Computed values

Formula  Space group  System  Method  Result  experiment
VSn4S6Se4  P3m1  -  PBEsol+DMFT  max. long-lived d moment (PM state) 1.396 μ_B; maximum instantaneous local moment of a d shell 2.116 μ_B; quasiparticle mass enhancement 2.341  -
Al2In3N4Sb  R3m  P = 1.5 GPa  DFT-r2SCAN  (V − V_0)/V_0 -1.325 %  -
LaAgC  P4/nmm  on the lattice of LaAgO  mBEEF  DOS within ~0.2 eV of E_F 0.506 states/eV per atom  -
WRu3NiSi5 (tungsten ruthenium nickel silicide)  P4mm  -  DFT-r2SCAN  DOS within ~0.2 eV of E_F 0.433 states/eV per atom  -
CoPt2Ni5 intermetallic  I4/mmm  uniaxial strain ε = -0.75% along [001]  DFT-r2SCAN  magnetic moment per atom 0.76 μB per atom  -
CFe2SnW  P4/mmm  (001) biaxial strain, ε = -1%  r²SCAN+rVV10  magnetic moment per atom 0.78 μB per atom  -
C8H8N18O8  P-1  (001) biaxial strain, ε = -1%  HSE06+D3  average volume per atom 10.3 Å^3/atom  unstrained C8H8N18O8 (P-1): volume = 10.31 Å³/atom (85 K, diffraction)
TiMnFeGa  P-43m  -  MACE-MPA-0 (machine-learned potential)  isotropic aggregate V_P 5.710 km/s; polycrystalline transverse sound velocity 3.264 km/s; Debye temperature derived from elastic moduli 459.7 K  -